RS-DDH gives Er at the Ca position (ErCa) in PbCl2-type CaF2 (1/8 substitution) (remark: doubtful) a calculated widest gap near the Fermi level of 4.388 eV. Experimentally, undoped CaF2 (Fm-3m) has a band gap of 12.0 eV.
GAM predicts that Ni at the Ga position (NiGa) (site 2 of 2) in monoclinic Ga2Se3 (1/12 substitution) has a calculated widest gap near the Fermi level of 0.848 eV and a calculated gap between filled and empty levels of 0.000 eV. When undoped Ga2Se3 (β, Cc) is measured, the band gap is 1.96 eV (300 K, indirect, electroabsorption).
HSE06 predicts that Mn substituting for Cu in Cu2GaAlTe4 (I-42m) (1 in 8) (remark: doubtful: the moment doesn't fit the electron count, so bands are partly filled on this k-mesh) has a calculated widest gap near the Fermi level of 0.891 eV, a calculated gap between filled and empty levels of 0.000 eV, a net spin moment of the cell of 4.75 μB and a largest spin moment on one atom of 4.443 μB. As measured, Cu2GaAlTe4 (alloy, I-42d) has a band gap of 1.45 eV (nanostructure).
HSE06 gives Ge at the Te position (GeTe) in stannite Cu2CdSiTe4 (1/16 substitution) a calculated widest gap near the Fermi level of 0.700 eV and a calculated gap between filled and empty levels of 0.000 eV.
r2SCAN gives Y at the vanadium position (Y(V)) in tetragonal zircon BiVO4 (1/6 substitution) a calculated widest gap near the Fermi level of 1.917 eV and a calculated gap between filled and empty levels of 0.000 eV.
optB88-vdW gives Pb7SSe4Te2 (C2/m) a calculated widest gap near the Fermi level of 0.487 eV and a calculated gap between filled and empty levels of 0.487 eV.
HSE06 predicts that Ga at the In position (GaIn) (4-fold site) in InBr2 (Pnna) (1/16 substitution) has a calculated widest gap near the Fermi level of 3.173 eV and a calculated gap between filled and empty levels of 3.173 eV.
HSE06 predicts that Ga3Al3P5Sb (P3m1) has a calculated widest gap near the Fermi level of 0.491 eV and a calculated gap between filled and empty levels of 0.491 eV.
DD-PBE0 predicts that a neutral vacancy on the O sublattice (VO) in GaPOS3 (P1) (36-site supercell) has a calculated widest gap near the Fermi level of 3.870 eV and a calculated gap between filled and empty levels of 3.870 eV.
PBEsol gives As at the S position (AsS) in MgAg2TiS4 (I-4) (1/16 substitution) a calculated widest gap near the Fermi level of 0.728 eV and a calculated gap between filled and empty levels of 0.056 eV.
LC-ωPBE predicts that Ca6Si2O (P21/c) has a calculated widest gap near the Fermi level of 4.981 eV and a calculated gap between filled and empty levels of 4.981 eV.
r2SCANh gives YSc2InN4 (Imma) a calculated widest gap near the Fermi level of 1.836 eV and a calculated gap between filled and empty levels of 1.836 eV.